DFT results

HSE06 run on Ru3Zn2Si in Cmmm, no. 65 finished: bulk modulus = 218 GPa
PET-OMat-S+D3(BJ) (machine-learned potential) run on ScMoN3 in Pmc21 finished: bulk modulus = 166 GPa
PBEsol run on YZn3Al2 in P6/mmm, no. 191 finished: bulk modulus = 83 GPa
SevenNet-0 (machine-learned potential) run on ordered In0.25Ga0.75Sb0.5As0.5 in Pmm2, no. 25 finished: bulk modulus = 45 GPa
PBEsol run on Al4SbAs3 in P21 finished: bulk modulus = 65 GPa
r2SCAN run on HfAg2 in P4/nmm, no. 129 finished: bulk modulus = 111 GPa
r2SCAN run on anti-NiAs-type niobium mononitride finished: bulk modulus = 334 GPa; vs experiment: NbN (hexagonal epsilon-NbN, P63/mmc): bulk modulus 373.3 GPa (ceramic, 300 K, ultrasonic interferometry)
PET-MAD-S 1.6 (machine-learned potential) run on KAlSi in P-6m2, no. 187 finished: bulk modulus = 38 GPa
SevenNet-0 (machine-learned potential) run on Ca2Ag3La in P4/mmm finished: bulk modulus = 40 GPa
MACE-MPA-0 (machine-learned potential) run on LiCo2GaO4 in I-42m, no. 121 (remark: not the ground state) finished: bulk modulus = 107 GPa
MACE-MPA-0 (machine-learned potential) run on Li2TlAs in Fm-3m, no. 225 finished: bulk modulus = 41 GPa
MACE-MPA-0 (machine-learned potential) run on RbOsF6 in R-3m finished: bulk modulus = 7 GPa
PET-MAD-S 1.6 (machine-learned potential) run on PbSi4C5 in P3m1, no. 156 finished: bulk modulus = 182 GPa
PBEsol run on Ag2ZnGa in Cmmm, no. 65 finished: bulk modulus = 100 GPa
LDA run on C2S in P2_1/m, no. 11 (remark: doubtful) finished: bulk modulus = 127 GPa; vs experiment: Ca2SiO4 (P21/c): bulk modulus 103 GPa (powder)
MACE-MPA-0 (machine-learned potential) run on ordered PdAl0.25Ga0.75 in Im-3m, no. 229 finished: bulk modulus = 133 GPa
PBEsol run on L12 Pd3Sn finished: bulk modulus = 179 GPa
BEEF-vdW run on Si2CSn in Fmm2 finished: bulk modulus = 90 GPa
PBEsol run on La3Y2LuSe3S3 in Cm, no. 8 finished: bulk modulus = 88 GPa
MACE-MPA-0 (machine-learned potential) run on SrCaPt3Zn in R3m, no. 160 finished: bulk modulus = 93 GPa
rVV10 run on BaOBr in C2/m, no. 12 finished: bulk modulus = 30 GPa
PBEsol run on ordered AgGaS1.5Te0.5 in C2, no. 5 finished: bulk modulus = 63 GPa
PET-MAD-S 1.6 (machine-learned potential) run on SrAlLaIn in P4mm, no. 99 finished: bulk modulus = 39 GPa
HSE06 run on SrLi2Al3 in P6/mmm, no. 191 finished: bulk modulus = 43 GPa